Task: estimate the PET-OMat-S (machine-learned potential) result for ordered InP0.5As0.5 (Cm).
Answer: formation energy -0.2 eV/atom

Q: What does LDA give for CuZnSe2 (R3m) (remark: doubtful: it includes the strain energy of another functional's geometry)?
A: The formation energy is -0.3 eV/atom.

Q: What does PBE give for Ba2 O6 Sn1 Zr1 (P4/mmm) (remark: doubtful: it includes the strain energy of another functional's geometry)?
A: The formation energy is -2.8 eV/atom.

Task: estimate the LDA result for ordered WSe0.25Te1.75 (P3m1).
Answer: formation energy -0.1 eV/atom

Task: estimate the PBE result for Re1 Se4 W1 (P-6m2) (remark: doubtful: it includes the strain energy of another functional's geometry).
Answer: formation energy -0.3 eV/atom

Task: estimate the r2SCAN result for Si4 Ti1 V2 Zr1 (Pmm2).
Answer: formation energy -0.4 eV/atom

Task: estimate the PW91 result for N3 Nb1 Ta2 (P3) (remark: doubtful: it includes the strain energy of another functional's geometry).
Answer: formation energy -1.2 eV/atom

Q: What does PBE give for BaSrTiSnO6 (P42/mmc)?
A: The formation energy is -2.7 eV/atom.

Task: estimate the PBE+U result for Ca2 Cd1 Co3 O6 (Fmmm).
Answer: formation energy -1.8 eV/atom

Task: estimate the PET-OMat-S (machine-learned potential) result for Ge1 Sb4 Si2 (P21/m).
Answer: formation energy 0.3 eV/atom

Q: What does PET-OMat-S (machine-learned potential) give for RuB4 (ruthenium tetraboride) (Pnnm)?
A: The formation energy is 0.0 eV/atom.

Q: What does PBE+D2 give for NbMo (R-3m)?
A: The formation energy is 0.3 eV/atom.

Q: What does PBE give for α-Na2MgPb (remark: doubtful: it includes the strain energy of another functional's geometry)?
A: The formation energy is -0.2 eV/atom.

Task: estimate the AM05 result for an atomically thin sheet of Ga1 Sb1 Se3 (remark: doubtful: it includes the strain energy of another functional's geometry).
Answer: formation energy -0.3 eV/atom

Task: estimate the r²SCAN+D3(BJ) result for Hg4Te3Se (P-43m) (remark: doubtful: it includes the strain energy of another functional's geometry).
Answer: formation energy -0.2 eV/atom

Q: What does MACE-MPA-0 (machine-learned potential) give for Hf2 O9 Sn1 Sr3 (P4/mmm)?
A: The formation energy is -3.1 eV/atom.

Task: estimate the vdW-DF result for Br6 Ge2 Mg1 (P-3m1).
Answer: formation energy -1.4 eV/atom

Task: estimate the SevenNet-0+D3(BJ) (machine-learned potential) result for normal spinel zinc orthostannate.
Answer: formation energy -1.5 eV/atom

Task: estimate the PBEsol result for O6 Pb1 Pt2 Sr1 (P-6m2).
Answer: formation energy -1.1 eV/atom

Task: estimate the r²SCAN+D3(BJ) result for TiNb2N3 (C2/m) (remark: doubtful: it includes the strain energy of another functional's geometry).
Answer: formation energy -1.5 eV/atom

Experiment gives CuSe (P63/mmc) a formation enthalpy of -39.6 kJ/mol, or -0.205 eV per atom (at 298 K, by calorimetry).
Q: What does PBE+D3(BJ) give for CuSe (copper(II) selenide) (P4/nmm)?
A: The formation energy is 0.0 eV/atom.

Q: What does PBEsol give for C3 Nb1 Ta1 Ti1 (P-3m1) (P-3m1 order with 0% unlike pairs) (remark: doubtful: it includes the strain energy of another functional's geometry)?
A: The formation energy is -0.8 eV/atom.

Q: What does r2SCAN give for Hf3Ni2Si3 (Cmcm) (remark: doubtful: it includes the strain energy of another functional's geometry)?
A: The formation energy is -0.9 eV/atom.

Task: estimate the PBE result for Ge3SnTi2O9 (P4/mmm).
Answer: formation energy -1.6 eV/atom

Q: What does PET-OMAD-S (machine-learned potential) give for ordered Sc0.5In0.5N (P2/m)?
A: The formation energy is -0.9 eV/atom.

In experiments on AlN (hexagonal, P63mc), the formation enthalpy is -318.6 kJ/mol.
Task: estimate the SevenNet-l3i5 (machine-learned potential) result for AlN (aluminum nitride) (P63/mmc) (remark: doubtful: it includes the strain energy of another functional's geometry).
Answer: formation energy -0.9 eV/atom

Q: What does PW91 give for Al1 C3 Ti2 W2 (P3m1) (remark: doubtful: it includes the strain energy of another functional's geometry)?
A: The formation energy is -0.5 eV/atom.

Task: estimate the PBE+U result for Co2 F6 K1 Rb1 (P4/mmm).
Answer: formation energy -2.7 eV/atom

Q: What does PBE give for ZrSiC2 (R3m)?
A: The formation energy is 0.0 eV/atom.

Q: What does LDA give for C6 Cr2 Ta3 W1 (P3) (remark: doubtful: it includes the strain energy of another functional's geometry)?
A: The formation energy is 0.1 eV/atom.

Task: estimate the PBE result for Sn2Mo2Se3Te5 (P3m1) (remark: doubtful: it includes the strain energy of another functional's geometry).
Answer: formation energy -0.1 eV/atom

Task: estimate the PET-OMat-S (machine-learned potential) result for Lu5 Sn3 (P63/mcm).
Answer: formation energy -0.7 eV/atom